First-principles data

Q: What does DFT-r2SCAN give for spinel ZnGa2O4 (Fd-3m)?
A: The electronic permittivity by r2SCAN is 3.84.
In experiments on it, the electronic permittivity is 3.78 (single crystal, infrared ellipsometry).

Q: What does DFT-r2SCAN give for the (001) Sc5Bi4Se surface (No. 139)?
A: The adsorption energy of whole CO2 in r2SCAN is -0.53 eV.